Relaxed structures from a DFT study of interstitial Fe in Sb2Te3 (R-3m)

They can include metastable forms and reference structures, such as a clean host or a free molecule. Learned potentials proposed many of the starting structures, and made any amorphous part.

A periodic cell (FeSb20Te30, charge +2, atomic moments summing to 3.6 μB), relaxed in r2SCAN+rVV10 with forces of up to 0.12 eV/Å left:
51
Lattice="10.7161 -3.7122 0 -4.2864 2.4748 -10.3073 0 14.8487 0" pbc="T T T"
Te -2.144 6.212 -10.298
Te 2.159 6.228 -10.29
Te -0.005 9.927 -10.296
Sb 6.407 8.706 -8.49
Sb 2.161 1.237 -8.36
Sb 6.433 1.191 -8.357
Sb 0.018 12.451 -8.363
Sb -2.118 16.103 -8.376
Sb 4.311 4.933 -8.288
Sb 0.026 4.979 -8.308
Sb -2.155 8.618 -8.311
Sb 2.115 8.734 -8.335
Sb 4.247 12.387 -8.334
Te 6.413 11.13 -6.663
Te -0.008 14.897 -6.667
Te 4.277 0.013 -6.648
Te -2.15 3.712 -6.648
Te 2.152 3.736 -6.639
Te 6.416 3.67 -6.64
Te -0.018 7.465 -6.621
Te 4.328 7.495 -6.598
Te -2.243 11.227 -6.647
Te 2.084 11.199 -6.631
Fe 6.487 8.584 -4.9
Te 6.445 6.09 -3.76
Te 4.298 9.908 -3.751
Te 8.584 9.955 -3.754
Te 6.444 -1.161 -3.667
Te -0.009 2.487 -3.668
Te 4.291 2.511 -3.652
Te 8.595 2.478 -3.687
Te 2.172 6.156 -3.698
Te 0.038 9.893 -3.711
Te 2.167 13.633 -3.689
Sb 2.126 1.252 -1.975
Sb 6.424 1.331 -1.959
Sb 0.002 4.968 -2.011
Sb 8.642 4.959 -1.97
Sb 2.114 8.599 -1.991
Sb 6.418 8.673 -2.047
Sb 0.038 12.349 -2
Sb 4.331 12.485 -1.99
Sb 8.551 -2.366 -1.943
Sb 4.243 4.955 -1.908
Te 2.133 11.159 -0.055
Te 4.291 0.013 -0.019
Te 8.58 0.031 0.001
Te 0.004 7.441 -0.044
Te 8.559 7.454 -0.035
Te 10.697 11.143 -0.028
Te 6.417 11.152 -0.003

A periodic cell (FeSb20Te30, charge +4, atomic moments summing to 2.3 μB), relaxed in r2SCAN+rVV10 with forces of up to 0.13 eV/Å left:
51
Lattice="10.7161 -3.7122 0 -4.2864 2.4748 -10.3073 0 14.8487 0" pbc="T T T"
Te -4.274 2.493 -10.303
Te -2.074 13.606 -10.292
Te 2.144 13.608 -10.244
Sb 2.245 1.352 -8.489
Sb -2.149 8.47 -8.456
Sb 6.363 8.618 -8.488
Sb -2.175 16.211 -8.457
Sb 0.017 4.954 -8.372
Sb 4.12 12.497 -8.417
Sb 6.398 1.233 -8.288
Sb 4.278 5.009 -8.26
Sb 2.089 8.712 -8.302
Sb -0.143 12.464 -8.046
Te 2.146 3.742 -6.65
Te -2.147 3.755 -6.665
Te -0.018 7.42 -6.657
Te 6.624 10.986 -6.661
Te 4.238 0.044 -6.649
Te 6.406 3.732 -6.629
Te 4.257 7.489 -6.638
Te 2.117 11.187 -6.578
Te -2.338 10.993 -6.542
Te 0.004 15.174 -6.486
Fe -1.872 13.486 -6.058
Te 6.49 -1.194 -3.702
Te 0.03 2.469 -3.736
Te 4.309 2.518 -3.707
Te 8.581 2.504 -3.73
Te 2.203 6.204 -3.724
Te 6.419 6.179 -3.676
Te 0.002 9.92 -3.687
Te 4.334 9.901 -3.713
Te 2.189 13.592 -3.724
Te 8.673 9.872 -3.509
Sb 2.151 1.246 -2.096
Sb 0.041 5.014 -2.123
Sb 4.299 12.409 -2.092
Sb 6.419 1.34 -1.998
Sb 8.587 4.965 -1.99
Sb 6.322 8.588 -1.994
Sb 2.134 8.665 -2.014
Sb 8.534 -2.328 -1.931
Sb 4.282 4.996 -1.913
Sb 0.1 12.304 -1.877
Te 0.014 7.377 -0.073
Te 4.308 0.028 -0.039
Te 8.592 0.073 -0.003
Te 2.128 3.702 -0.019
Te 6.436 3.761 -0.009
Te 8.598 7.429 -0.018
Te 4.265 7.476 -0.005

A periodic cell (FeSb20Te30, charge +4, atomic moments summing to 3.6 μB), relaxed in r2SCAN+rVV10:
51
Lattice="10.7161 -3.7122 0 -4.2864 2.4748 -10.3073 0 14.8487 0" pbc="T T T"
Te -4.256 2.514 -10.29
Te 4.318 2.57 -10.276
Te 2.151 6.224 -10.305
Te -0.031 9.912 -10.293
Te 2.156 13.628 -10.285
Sb 2.278 1.375 -8.475
Sb -2.159 8.463 -8.473
Sb 6.362 8.64 -8.482
Sb 4.159 12.487 -8.487
Sb -2.159 16.18 -8.412
Sb 0.027 4.951 -8.346
Sb 2.108 8.665 -8.28
Sb 0.03 12.35 -8.287
Sb 6.433 1.225 -8.227
Sb 4.289 5.021 -8.222
Te 6.457 11.1 -6.651
Te 4.26 0.027 -6.646
Te -2.14 3.737 -6.615
Te 2.149 3.744 -6.621
Te 6.429 3.751 -6.595
Te -0.032 7.439 -6.641
Te 4.276 7.497 -6.603
Te -2.178 11.131 -6.621
Te 2.142 11.174 -6.623
Te 0.008 14.919 -6.583
Fe -2.098 13.601 -5.932
Te 6.482 -1.183 -3.698
Te 0.013 2.467 -3.715
Te 4.308 2.496 -3.711
Te 8.583 2.478 -3.746
Te 2.192 6.207 -3.746
Te 6.429 6.166 -3.717
Te 0.016 9.915 -3.703
Te 4.29 9.893 -3.724
Te 2.182 13.591 -3.725
Te 8.577 9.946 -3.415
Sb 2.163 1.228 -2.093
Sb 0.053 5.033 -2.139
Sb 4.297 12.422 -2.095
Sb 6.43 1.328 -1.974
Sb 4.294 4.947 -1.968
Sb 8.588 4.969 -2.034
Sb 6.286 8.581 -1.992
Sb 2.115 8.677 -2.002
Sb 8.562 -2.263 -1.91
Sb 0.101 12.297 -1.845
Te -0.013 7.392 -0.051
Te 4.307 0.017 -0.019
Te 2.135 3.698 -0.007
Te 8.573 7.429 -0.036
Te 2.179 11.14 -0.009

A periodic cell (FeSb20Te30, atomic moments summing to 2.2 μB), relaxed in r2SCAN+rVV10:
51
Lattice="10.7161 -3.7122 0 -4.2864 2.4748 -10.3073 0 14.8487 0" pbc="T T T"
Te 2.221 6.214 -10.296
Te 6.386 6.225 -10.29
Fe 4.334 7.432 -8.762
Sb 6.447 1.206 -8.401
Sb -2.139 16.097 -8.386
Sb 2.128 1.218 -8.346
Sb 4.305 4.812 -8.321
Sb 0.035 4.958 -8.337
Sb -2.169 8.657 -8.3
Sb 2.044 8.733 -8.349
Sb 6.538 8.749 -8.255
Sb -0.012 12.372 -8.323
Sb 4.28 12.358 -8.334
Te 4.274 -0.002 -6.678
Te -2.14 3.698 -6.694
Te 2.105 3.703 -6.61
Te 6.455 3.668 -6.603
Te -0.023 7.413 -6.614
Te -2.126 11.118 -6.575
Te 2.119 11.199 -6.601
Te 6.411 11.248 -6.584
Te -0.042 14.867 -6.646
Te 4.233 7.48 -6.33
Te 8.641 2.431 -3.754
Te 0.026 9.89 -3.797
Te 6.441 -1.214 -3.701
Te 0.008 2.486 -3.666
Te 4.301 2.454 -3.695
Te 2.164 6.138 -3.671
Te 6.44 6.15 -3.75
Te 8.557 9.843 -3.722
Te 4.301 9.895 -3.661
Te 2.145 13.619 -3.68
Sb 8.606 4.95 -2.177
Sb 8.541 -2.465 -2.002
Sb 6.444 1.231 -2.043
Sb 2.124 1.253 -1.964
Sb -0.007 4.951 -1.965
Sb 4.297 4.957 -2.017
Sb 2.162 8.676 -1.99
Sb 6.431 8.657 -1.982
Sb -0.019 12.368 -2.05
Sb 4.246 12.39 -1.934
Te 8.568 -0.089 -0.06
Te 4.213 7.454 -0.067
Te 2.163 11.15 -0.078
Te 4.304 0.025 -0.026
Te 2.156 3.728 -0.003
Te 8.58 7.345 -0.032
Te 6.424 11.115 -0.022
Te -0.016 14.815 -0.04

A periodic cell (FeSb20Te30, charge +1, atomic moments summing to 2.9 μB), relaxed in r2SCAN+rVV10:
51
Lattice="10.7161 -3.7122 0 -4.2864 2.4748 -10.3073 0 14.8487 0" pbc="T T T"
Te 2.171 6.223 -10.291
Te 0.012 9.919 -10.26
Sb 6.407 8.705 -8.463
Sb 2.157 1.225 -8.369
Sb -0.008 12.445 -8.379
Sb 4.249 12.387 -8.355
Sb -2.12 16.109 -8.36
Sb 6.442 1.197 -8.349
Sb 4.325 4.925 -8.269
Sb 0.041 4.978 -8.337
Sb -2.133 8.659 -8.341
Sb 2.097 8.747 -8.335
Te 4.279 0.004 -6.654
Te 6.406 11.132 -6.656
Te -0.009 14.898 -6.65
Te -2.139 3.72 -6.646
Te 2.151 3.738 -6.638
Te 6.435 3.673 -6.64
Te -0.018 7.473 -6.626
Te 4.364 7.513 -6.572
Te -2.205 11.201 -6.636
Te 2.076 11.209 -6.644
Fe 6.435 8.592 -4.909
Te 6.47 6.076 -3.768
Te 4.261 9.941 -3.777
Te 8.588 9.918 -3.776
Te 6.431 -1.179 -3.657
Te -0.004 2.485 -3.67
Te 8.591 2.478 -3.68
Te 2.171 6.173 -3.684
Te 0.051 9.88 -3.7
Te 2.172 13.633 -3.689
Te 4.288 2.506 -3.642
Sb 6.415 8.667 -2.136
Sb 2.114 1.261 -1.96
Sb -0.007 4.973 -2.003
Sb 8.623 4.967 -1.974
Sb 2.115 8.63 -1.961
Sb 0.028 12.353 -2.004
Sb 4.297 12.458 -1.984
Sb 8.542 -2.374 -1.949
Sb 6.421 1.322 -1.944
Sb 4.242 4.949 -1.913
Te 4.286 0.018 -0.005
Te 8.584 0.023 -0.001
Te 2.154 3.736 -0.006
Te 0.011 7.44 -0.033
Te 8.563 7.447 -0.038
Te 6.419 11.149 -0.001
Te 10.696 11.141 -0.025
Te 2.133 11.163 -0.047

A periodic cell (FeSb20Te30, charge +3, atomic moments summing to 4.2 μB), relaxed in r2SCAN+rVV10:
51
Lattice="10.7161 -3.7122 0 -4.2864 2.4748 -10.3073 0 14.8487 0" pbc="T T T"
Te -4.264 2.494 -10.294
Te 4.317 2.548 -10.275
Te -2.148 6.148 -10.302
Te 2.15 6.197 -10.299
Te -0.032 9.888 -10.289
Te 2.144 13.612 -10.279
Sb 2.277 1.357 -8.466
Sb -2.149 8.442 -8.459
Sb 6.365 8.633 -8.459
Sb 4.154 12.47 -8.495
Sb -2.157 16.165 -8.426
Sb 0.037 4.926 -8.328
Sb 2.116 8.649 -8.293
Sb 0.031 12.321 -8.305
Sb 6.441 1.206 -8.243
Sb 4.298 5.006 -8.242
Te 4.257 0.007 -6.655
Te 6.437 11.101 -6.65
Te -2.14 3.709 -6.619
Te 2.153 3.718 -6.62
Te 6.43 3.728 -6.604
Te -0.031 7.418 -6.636
Te 4.268 7.477 -6.607
Te -2.185 11.114 -6.624
Te 2.135 11.151 -6.631
Te -0.001 14.885 -6.604
Fe -2.122 13.59 -5.934
Te 6.467 -1.204 -3.681
Te 0.004 2.468 -3.682
Te 4.303 2.47 -3.695
Te 8.586 2.458 -3.712
Te 6.427 6.149 -3.696
Te 2.18 6.176 -3.721
Te 0.013 9.889 -3.688
Te 4.29 9.878 -3.705
Te 2.18 13.575 -3.707
Te 8.582 9.919 -3.406
Sb 2.147 1.21 -2.062
Sb 0.039 5.012 -2.079
Sb 4.279 12.402 -2.065
Sb 6.422 1.311 -1.962
Sb 4.287 4.929 -1.967
Sb 8.575 4.945 -2.002
Sb 6.283 8.561 -1.972
Sb 2.113 8.655 -1.996
Sb 8.548 -2.281 -1.906
Sb 0.1 12.266 -1.844
Te 4.304 0.004 -0.009
Te -0.012 7.385 -0.029
Te 8.563 7.413 -0.021
Te 2.18 11.118 -0.002

A periodic cell (FeSb20Te30, charge +2, atomic moments summing to 3.6 μB), relaxed in r2SCAN+rVV10:
51
Lattice="10.7161 -3.7122 0 -4.2864 2.4748 -10.3073 0 14.8487 0" pbc="T T T"
Te -2.138 6.191 -10.305
Te 2.159 6.198 -10.288
Te 0.014 9.899 -10.278
Te 2.142 13.609 -10.292
Sb 6.439 1.161 -8.358
Sb 6.433 8.671 -8.357
Sb 0.022 12.443 -8.373
Sb -2.11 16.096 -8.37
Sb 2.151 1.227 -8.311
Sb 4.313 4.871 -8.339
Sb 0.023 4.953 -8.345
Sb -2.165 8.574 -8.317
Sb 2.117 8.713 -8.31
Sb 4.226 12.373 -8.349
Te 4.274 0.004 -6.635
Te -2.149 3.698 -6.649
Te 2.152 3.714 -6.645
Te 6.423 3.658 -6.645
Te -0.016 7.43 -6.625
Te 4.31 7.431 -6.572
Te -2.168 11.158 -6.631
Te 2.09 11.167 -6.624
Te 6.406 11.158 -6.597
Te -0.018 14.883 -6.633
Fe 6.424 8.669 -5.189
Te 6.438 -1.182 -3.67
Te -0.01 2.471 -3.669
Te 4.297 2.488 -3.666
Te 8.588 2.471 -3.673
Te 2.161 6.155 -3.672
Te 6.453 6.188 -3.701
Te 0.055 9.867 -3.684
Te 4.331 9.866 -3.671
Te 8.539 9.876 -3.736
Te 2.162 13.601 -3.69
Sb 8.545 -2.407 -1.991
Sb 2.12 1.231 -1.975
Sb 6.424 1.312 -1.952
Sb -0.009 4.961 -1.99
Sb 8.631 4.953 -1.968
Sb 0.028 12.322 -1.998
Sb 4.306 12.454 -2.001
Sb 4.255 4.94 -1.949
Sb 2.124 8.595 -1.936
Sb 6.433 8.649 -1.914
Te 4.284 -0.005 -0.007
Te 8.573 -0.002 -0.004
Te 0.002 7.43 -0.016
Te 8.578 7.423 0.001
Te 2.133 11.134 -0.031
Te 10.704 11.124 -0.025

A periodic cell (FeSb20Te30, charge +2, atomic moments summing to 3.6 μB), relaxed in r2SCAN+rVV10 with forces of up to 0.14 eV/Å left:
51
Lattice="10.7161 -3.7122 0 -4.2864 2.4748 -10.3073 0 14.8487 0" pbc="T T T"
Te 4.314 2.43 -10.279
Te 2.151 6.15 -10.298
Te -2.12 6.192 -10.267
Te 6.426 6.164 -10.297
Te 6.404 13.572 -10.295
Te 0.154 2.528 -10.206
Sb 0.032 12.339 -8.371
Sb 6.439 1.228 -8.289
Sb 4.296 4.919 -8.327
Sb 2.141 8.641 -8.334
Sb 6.396 8.629 -8.334
Sb -2.154 8.686 -8.261
Sb 4.291 12.307 -8.333
Sb 2.211 1.19 -8.244
Sb 0.024 4.979 -8.234
Sb -2.105 16.064 -8.124
Te 4.321 -0.063 -6.586
Te 2.158 3.696 -6.591
Te 6.414 3.704 -6.597
Te 4.254 7.425 -6.617
Te -0.016 7.468 -6.571
Te 2.109 11.131 -6.632
Te 6.381 11.105 -6.599
Te -2.174 11.171 -6.62
Te 0.035 14.789 -6.574
Te -2.122 3.727 -6.541
Te -0.018 9.79 -3.761
Te 8.502 9.88 -3.755
Te 6.503 -1.252 -3.713
Te 0.036 2.449 -3.681
Te 4.346 2.446 -3.686
Te 8.62 2.428 -3.694
Te 2.165 6.146 -3.684
Te 6.443 6.134 -3.698
Te 4.284 9.823 -3.74
Te 2.126 13.585 -3.607
Sb -0.134 12.273 -2.158
Sb 4.458 12.268 -2.069
Sb 8.609 -2.496 -1.998
Sb 6.478 1.248 -1.975
Sb 2.164 1.428 -1.951
Sb 8.556 4.916 -1.977
Sb 4.303 4.952 -1.982
Sb 2.124 8.626 -2.015
Sb 6.401 8.619 -1.991
Sb -0.001 4.962 -1.946
Fe 2.335 13.701 -0.815
Te 4.267 7.408 -0.016
Te 8.541 7.394 -0.012
Te 2.111 11.12 -0.016
Te 6.442 11.117 -0.017

A periodic cell (FeSb20Te30, charge +1, atomic moments summing to 2.9 μB), relaxed in r2SCAN+rVV10 with forces of up to 0.11 eV/Å left:
51
Lattice="10.7161 -3.7122 0 -4.2864 2.4748 -10.3073 0 14.8487 0" pbc="T T T"
Te 2.14 6.158 -10.305
Sb 0.017 12.372 -8.465
Sb 6.458 1.123 -8.393
Sb 2.163 1.212 -8.394
Sb -0.014 4.855 -8.374
Sb 6.361 8.643 -8.406
Sb 2.158 8.684 -8.384
Sb 4.275 12.341 -8.375
Sb -2.151 15.995 -8.427
Sb 4.257 4.967 -8.348
Sb -2.138 8.635 -8.275
Te 4.283 -0.022 -6.692
Te -2.154 3.633 -6.701
Te 2.116 3.681 -6.663
Te 4.22 7.449 -6.652
Te 6.385 11.132 -6.697
Te 2.089 11.154 -6.687
Te -0.008 14.818 -6.731
Te 6.437 3.714 -6.588
Te -0.009 7.403 -6.563
Te -2.207 11.351 -6.596
Fe -2.133 8.896 -5.567
Te -0.103 9.8 -3.821
Te 6.415 -1.238 -3.704
Te 4.303 2.415 -3.703
Te 8.586 2.414 -3.68
Te 0.006 2.467 -3.698
Te 2.192 6.108 -3.718
Te 6.499 6.109 -3.749
Te 4.285 9.846 -3.746
Te 8.561 9.964 -3.729
Te 2.114 13.58 -3.731
Sb -0.056 12.385 -2.111
Sb 8.551 -2.437 -2.009
Sb 2.13 1.235 -1.995
Sb 6.414 1.202 -1.969
Sb 0.014 4.929 -1.998
Sb 4.278 4.861 -1.994
Sb 2.192 8.56 -2.028
Sb 6.417 8.657 -2.043
Sb 4.236 12.336 -2.037
Sb 8.581 4.893 -1.93
Te 4.267 7.41 -0.127
Te 2.091 11.101 -0.079
Te 6.404 11.118 -0.068
Te -0.023 14.828 -0.053
Te 4.273 -0.026 -0.037
Te 8.592 -0.003 -0.021
Te 2.163 3.675 -0.046
Te -0.003 7.403 -0.017
Te 8.525 7.409 -0.046

A periodic cell (FeSb20Te30, charge +1, atomic moments summing to 3 μB), relaxed in r2SCAN+rVV10 with forces of up to 0.20 eV/Å left:
51
Lattice="10.7161 -3.7122 0 -4.2864 2.4748 -10.3073 0 14.8487 0" pbc="T T T"
Te 6.417 -1.202 -10.302
Te 0 2.53 -10.281
Te -2.151 6.224 -10.264
Te 2.124 6.23 -10.296
Te -0.027 9.939 -10.279
Te -2.168 13.639 -10.295
Te 2.122 13.648 -10.297
Sb 6.46 8.708 -8.387
Sb -2.13 8.752 -8.353
Sb 4.286 12.338 -8.351
Sb 2.168 1.203 -8.328
Sb 6.411 1.193 -8.343
Sb -0.05 5.024 -8.296
Sb 2.088 8.693 -8.334
Sb -0.002 12.397 -8.309
Sb -2.129 16.102 -8.341
Sb 4.297 4.988 -8.202
Te 6.419 11.155 -6.651
Te 4.278 0.003 -6.641
Te 6.414 3.741 -6.578
Te -2.195 3.753 -6.618
Te -0.073 7.501 -6.614
Te 4.235 7.565 -6.55
Te -2.184 11.202 -6.627
Te 2.113 11.176 -6.624
Te -0.008 14.893 -6.632
Te 2.115 3.769 -6.522
Fe 4.245 5.08 -5.28
Te 6.421 -1.193 -3.654
Te -0.009 2.481 -3.655
Te 4.294 2.53 -3.676
Te 8.602 2.467 -3.669
Te 2.158 6.189 -3.697
Te 6.345 6.169 -3.738
Te 0 9.91 -3.679
Te 8.551 9.931 -3.664
Te 4.276 9.987 -3.656
Te 2.126 13.664 -3.652
Sb 8.547 -2.418 -1.95
Sb 8.593 4.915 -1.966
Sb 2.13 8.71 -1.979
Sb 6.383 8.743 -2.008
Sb -0.041 12.387 -1.975
Sb 2.108 1.27 -1.931
Sb 6.448 1.285 -1.95
Sb -0.024 4.924 -1.928
Sb 4.291 4.956 -1.888
Sb 4.263 12.47 -1.948
Te 8.558 0.056 0
Te 10.679 3.747 -0.036
Te 8.533 7.447 -0.008

A periodic cell (FeSb20Te30, charge +2, atomic moments summing to 3.6 μB), relaxed in r2SCAN+rVV10 with forces of up to 0.15 eV/Å left:
51
Lattice="10.7161 -3.7122 0 -4.2864 2.4748 -10.3073 0 14.8487 0" pbc="T T T"
Te -4.267 2.466 -10.286
Te 4.301 2.52 -10.306
Te 4.293 9.89 -10.303
Te -2.093 13.59 -10.292
Te 2.128 13.588 -10.251
Sb 2.24 1.312 -8.473
Sb -2.155 8.46 -8.469
Sb 6.355 8.627 -8.445
Sb 4.139 12.463 -8.443
Sb -2.172 16.198 -8.427
Sb 6.404 1.217 -8.299
Sb 0.027 4.932 -8.349
Sb 4.281 4.986 -8.305
Sb 2.102 8.682 -8.306
Sb -0.148 12.415 -8.057
Te 2.157 3.725 -6.657
Te -0.024 7.411 -6.656
Te 6.545 11.036 -6.654
Te 4.253 0.021 -6.646
Te 6.421 3.714 -6.645
Te -2.171 3.754 -6.649
Te 4.252 7.459 -6.629
Te -2.278 10.997 -6.562
Te 2.114 11.173 -6.588
Te 0.037 15.203 -6.417
Fe -1.872 13.547 -6.107
Te 6.481 -1.249 -3.691
Te 0.022 2.48 -3.698
Te 4.313 2.461 -3.704
Te 8.589 2.472 -3.705
Te 2.175 6.181 -3.702
Te 6.42 6.165 -3.662
Te 0.024 9.88 -3.678
Te 4.313 9.869 -3.692
Te 2.187 13.55 -3.717
Te 8.65 9.842 -3.52
Sb 2.154 1.215 -2.091
Sb 0.026 4.994 -2.053
Sb 6.412 1.301 -1.988
Sb 8.574 4.942 -1.988
Sb 2.117 8.648 -1.982
Sb 6.302 8.58 -1.961
Sb 4.272 12.388 -2.046
Sb 8.518 -2.383 -1.941
Sb 4.27 4.975 -1.93
Sb 0.084 12.277 -1.869
Te 4.312 0.005 -0.029
Te 2.135 3.678 -0.014
Te 6.432 3.731 -0.005
Te 0.001 7.379 -0.044
Te 4.271 7.432 -0.009

A periodic cell (FeSb20Te30, charge +2, atomic moments summing to 3.6 μB), relaxed in r2SCAN+rVV10 with forces of up to 0.15 eV/Å left:
51
Lattice="10.7161 -3.7122 0 -4.2864 2.4748 -10.3073 0 14.8487 0" pbc="T T T"
Fe 4.249 7.342 -8.942
Sb 6.453 1.183 -8.354
Sb -2.126 16.094 -8.356
Sb 2.144 1.196 -8.327
Sb 4.274 4.715 -8.252
Sb 0.01 4.953 -8.34
Sb -2.196 8.687 -8.308
Sb 1.943 8.779 -8.271
Sb 6.533 8.77 -8.267
Sb -0.019 12.402 -8.326
Sb 4.295 12.36 -8.336
Te -2.129 3.707 -6.651
Te 4.285 -0.017 -6.645
Te 2.091 3.694 -6.584
Te 6.439 3.694 -6.586
Te -0.063 7.44 -6.596
Te -2.125 11.15 -6.585
Te 2.126 11.191 -6.597
Te 6.432 11.225 -6.582
Te -0.009 14.866 -6.628
Te 4.253 7.478 -6.433
Te 8.616 2.426 -3.791
Te 6.44 6.182 -3.768
Te 0.039 9.906 -3.767
Te 6.454 -1.253 -3.714
Te 0.022 2.47 -3.681
Te 4.303 2.455 -3.694
Te 2.157 6.153 -3.701
Te 4.31 9.898 -3.68
Te 8.59 9.884 -3.695
Te 2.159 13.608 -3.676
Sb 8.568 4.934 -2.207
Sb 6.447 1.22 -2.054
Sb 8.559 -2.471 -1.996
Sb 2.148 1.255 -1.959
Sb 0.005 4.935 -2.009
Sb 4.292 4.953 -2.021
Sb 2.131 8.681 -2.035
Sb 6.419 8.66 -1.989
Sb 0 12.385 -2.011
Sb 4.279 12.394 -1.958
Te 4.321 0.028 -0.015
Te 8.579 -0.037 -0.015
Te 2.151 3.738 -0.019
Te 6.455 3.713 -0.039
Te 10.7 3.753 -0.003
Te 4.263 7.441 -0.015
Te 8.584 7.354 -0.02
Te 2.184 11.143 -0.047
Te 6.443 11.124 -0.008
Te 0.005 14.835 -0.012

A periodic cell (FeSb20Te30, charge +1, atomic moments summing to 2.9 μB), relaxed in r2SCAN+rVV10:
51
Lattice="10.7161 -3.7122 0 -4.2864 2.4748 -10.3073 0 14.8487 0" pbc="T T T"
Te 2.157 6.196 -10.306
Te -4.262 9.909 -10.278
Te 0.007 9.903 -10.274
Te 2.122 13.585 -10.302
Sb 2.216 1.331 -8.483
Sb 4.139 12.456 -8.48
Sb -2.155 16.215 -8.454
Sb -2.137 8.531 -8.429
Sb 6.412 1.221 -8.345
Sb 0.032 4.947 -8.345
Sb 4.335 5.023 -8.324
Sb 2.169 8.689 -8.298
Sb 6.526 8.767 -8.159
Sb -0.112 12.439 -8.112
Te 4.238 0.023 -6.686
Te 2.147 3.703 -6.68
Te 6.421 3.692 -6.656
Te -2.167 3.752 -6.661
Te 0.011 7.395 -6.648
Te 4.28 7.447 -6.587
Te 2.136 11.179 -6.591
Te 6.461 11.241 -6.573
Te -0.082 14.985 -6.559
Fe -2.143 13.304 -6.356
Te -2.168 10.782 -6.328
Te 6.474 -1.227 -3.718
Te -0.005 2.514 -3.677
Te 4.294 2.491 -3.702
Te 8.594 2.485 -3.676
Te 2.168 6.185 -3.651
Te 0.067 9.849 -3.664
Te 8.583 9.786 -3.67
Te 4.307 9.857 -3.686
Te 2.177 13.571 -3.735
Te 6.404 6.126 -3.622
Sb 2.118 1.248 -2.078
Sb 4.263 12.391 -2.057
Sb 8.54 -2.407 -1.996
Sb 6.412 1.302 -2.026
Sb 8.579 4.964 -1.957
Sb 0.05 12.314 -1.96
Sb 0.028 5.037 -1.949
Sb 4.262 4.972 -1.89
Sb 6.406 8.596 -1.931
Sb 2.174 8.671 -1.947
Te -0.009 0.008 -0.035
Te 4.291 0.011 -0.04
Te 8.562 0.007 -0.025
Te 2.118 3.674 -0.012
Te 8.597 7.424 -0.004
Te 2.173 11.158 -0.011

A periodic cell (FeSb20Te30, charge +1, atomic moments summing to 2.9 μB), relaxed in r2SCAN+rVV10 with forces of up to 0.12 eV/Å left:
51
Lattice="10.7161 -3.7122 0 -4.2864 2.4748 -10.3073 0 14.8487 0" pbc="T T T"
Te 2.186 6.205 -10.306
Fe 4.39 7.368 -8.853
Sb 6.457 1.178 -8.389
Sb 0.028 4.964 -8.353
Sb -2.121 16.104 -8.367
Sb 2.129 1.197 -8.336
Sb 4.302 4.714 -8.287
Sb -2.17 8.657 -8.324
Sb 2.028 8.729 -8.341
Sb 0.012 12.381 -8.328
Sb 4.276 12.354 -8.337
Sb 6.6 8.78 -8.219
Te 4.27 -0.004 -6.667
Te -2.144 3.712 -6.672
Te 2.11 3.701 -6.609
Te 6.449 3.668 -6.612
Te -0.043 7.418 -6.615
Te -2.109 11.134 -6.563
Te 2.105 11.197 -6.603
Te 6.417 11.238 -6.579
Te -0.031 14.873 -6.636
Te 4.224 7.498 -6.376
Te 8.603 2.445 -3.753
Te 0.019 9.9 -3.794
Te 6.432 -1.227 -3.697
Te 0.011 2.46 -3.68
Te 4.293 2.46 -3.687
Te 2.162 6.151 -3.678
Te 6.436 6.17 -3.748
Te 4.29 9.898 -3.667
Te 8.564 9.893 -3.713
Te 2.149 13.613 -3.68
Sb 8.591 4.956 -2.168
Sb -0.014 12.367 -2.053
Sb 8.55 -2.476 -2.004
Sb 2.129 1.242 -1.964
Sb 6.43 1.233 -2.03
Sb -0.006 4.945 -1.993
Sb 4.296 4.951 -1.999
Sb 2.143 8.675 -1.996
Sb 6.422 8.658 -1.993
Sb 4.257 12.396 -1.946
Te 4.236 7.461 -0.054
Te 4.292 0.018 -0.02
Te 8.571 -0.047 -0.03
Te 2.144 3.722 -0.015
Te -0.006 7.438 -0.028
Te 8.567 7.381 -0.014
Te 6.425 11.13 -0.018
Te 2.141 11.153 -0.05
Te -0.014 14.831 -0.034
